Computed values

r2SCAN predicts that MoCuFeAl (space group P4mm) has a density of states N(E) averaged over approximately E$_{F}$ ± 0.2 eV of 0.581 states/eV per atom and an avg. Fermi velocity v$_{F}$ of 3.432 10⁵ m/s.
WC gives Ta$_{4}$W$_{2}$Mo$_{3}$ (space group P-3m1) a density of states N(E) averaged over approximately E$_{F}$ ± 0.2 eV of 0.587 states/eV per atom.
LDA+SOC gives Sn$_{2}$Si$_{3}$C$_{4}$Ge (space group P3m1) (under uniaxial strain of +0.5% in the [11-20] direction) a density of states N(E) averaged over approximately E$_{F}$ ± 0.2 eV of 0.104 states/eV per atom.
PBEsol+SOC gives ScAu$_{5}$ (space group F-43m) a density of states N(E) averaged over approximately E$_{F}$ ± 0.2 eV of 0.550 states/eV per atom.
HSE06 predicts that dihafnium silicide (Hf$_{2}$Si) (space group I4/mcm) (under uniaxial strain of -1% in the [110] direction) has a density of states N(E) averaged over approximately E$_{F}$ ± 0.2 eV of 0.339 states/eV per atom, an E$_{strained}$ − E$_{unstrained}$ of 1.413 meV per atom and a uniaxial stress (tension positive) of -2.424 GPa.
r2SCAN predicts that MgNi (space group P4/mmm) has a density of states N(E) averaged over approximately E$_{F}$ ± 0.2 eV of 0.409 states/eV per atom and an avg. Fermi velocity v$_{F}$ of 5.563 10⁵ m/s.
LDA predicts that ScPtCuIn (space group F-43m) has a density of states N(E) averaged over approximately E$_{F}$ ± 0.2 eV of 0.504 states/eV per atom and an avg. Fermi velocity v$_{F}$ of 5.589 10⁵ m/s.
HISS+SOC predicts that AlRuPdIn (space group F-43m) has a density of states N(E) averaged over approximately E$_{F}$ ± 0.2 eV of 0.292 states/eV per atom and an avg. Fermi velocity v$_{F}$ of 6.046 10⁵ m/s.
OFR2 gives Pb3Ge2Si (space group P3m1) (on the lattice of Sn3Ge2Si) a density of states N(E) averaged over approximately E$_{F}$ ± 0.2 eV of 0.090 states/eV per atom.
PBEsol predicts that nickel monosilicide (NiSi) (space group C2/m) (at the lattice parameters of PtSi) has a density of states N(E) averaged over approximately E$_{F}$ ± 0.2 eV of 0.491 states/eV per atom, an avg. Fermi velocity v$_{F}$ of 6.705 10⁵ m/s, a Drude plasma energy ħω_p averaged over directions of 6.211 eV and a bulk resistivity × MFP, directional mean of 9.340 10⁻¹⁶ Ω m². Measurements on unstrained NiSi (Pnma) find a plasma energy of 3.8 eV (Drude fit to optical constants).
optB86b-vdW+SOC gives PtAu$_{3}$ (space group P4/mmm) a density of states N(E) averaged over approximately E$_{F}$ ± 0.2 eV of 0.466 states/eV per atom.
r2SCAN gives iron palladium (FePd) (space group I4$_{1}$/amd) ((001) in-plane biaxial strain of +1%) a density of states N(E) averaged over approximately E$_{F}$ ± 0.2 eV of 0.900 states/eV per atom, an avg. Fermi velocity v$_{F}$ of 3.164 10⁵ m/s, a spin polarization near E$_{F}$ of -72.22 %, a max. atomic spin moment m$_{s}$ of 3.277 μB, an E$_{strained}$ − E$_{unstrained}$ of 1.478 meV per atom and a mean in-plane stress (negative in compression) of 1.831 GPa. Experiment gives unstrained FePd (CuAu type, P4/mmm) an ordered moment of 2.9 μB (for Fe, ordered state).
LDA gives Ti2ZnSn (space group I4/mmm) a density of states N(E) averaged over approximately E$_{F}$ ± 0.2 eV of 0.740 states/eV per atom and an avg. Fermi velocity v$_{F}$ of 3.369 10⁵ m/s.
PBEsol gives BeZnPb$_{2}$P$_{2}$As$_{2}$ (space group P1) a density of states N(E) averaged over approximately E$_{F}$ ± 0.2 eV of 0.046 states/eV per atom.
WC predicts that ScPt$_{2}$Zn$_{3}$ (space group P6/mmm) has a density of states N(E) averaged over approximately E$_{F}$ ± 0.2 eV of 0.544 states/eV per atom.
LDA predicts that VFeCoGa (space group F-43m) (biaxially strained by +1.6% in the (001) plane, cell otherwise fixed) has a density of states N(E) averaged over approximately E$_{F}$ ± 0.2 eV of 0.991 states/eV per atom, an avg. Fermi velocity v$_{F}$ of 1.369 10⁵ m/s, a spin polarization near E$_{F}$ of 60.60 % and a max. atomic spin moment m$_{s}$ of 0.498 μB.
r2SCAN gives YbMn2Sb2 (space group P-3m1) a density of states N(E) averaged over approximately E$_{F}$ ± 0.2 eV of 1.355 states/eV per atom and a max. atomic spin moment m$_{s}$ of 4.205 μB. In the lab, it shows an ordered moment of 3.6 μB (for Mn, give or take 0.1, by neutron diffraction).
LDA gives TaPdGe (space group P6$_{3}$mc) a density of states N(E) averaged over approximately E$_{F}$ ± 0.2 eV of 0.696 states/eV per atom.
HSE06 predicts that La$_{3}$In$_{2}$Si (space group P-3m1) has a density of states N(E) averaged over approximately E$_{F}$ ± 0.2 eV of 0.369 states/eV per atom.
PBEsol gives CoIrGe2 (space group Pmn21) (+1% uniaxial strain along [010]) a density of states N(E) averaged over approximately E$_{F}$ ± 0.2 eV of 0.761 states/eV per atom, an E$_{strained}$ − E$_{unstrained}$ of 0.505 meV per atom and a uniaxial stress (tension positive) of 1.173 GPa.
r2SCAN gives Mo$_{2}$Cu$_{3}$Ag$_{3}$ (space group Amm2) a density of states N(E) averaged over approximately E$_{F}$ ± 0.2 eV of 0.823 states/eV per atom.
PBEsol gives HfAu$_{4}$Si (space group Cmmm) a density of states N(E) averaged over approximately E$_{F}$ ± 0.2 eV of 0.220 states/eV per atom, a Drude plasma energy ħω_p averaged over directions of 4.022 eV and a bulk resistivity × MFP, directional mean of 22.81 10⁻¹⁶ Ω m².
HSE06 predicts that Zr$_{4}$TiZn (space group P4/mmm) has a density of states N(E) averaged over approximately E$_{F}$ ± 0.2 eV of 1.005 states/eV per atom.
HISS gives HfNbN (space group Cmmm) a density of states N(E) averaged over approximately E$_{F}$ ± 0.2 eV of 0.395 states/eV per atom.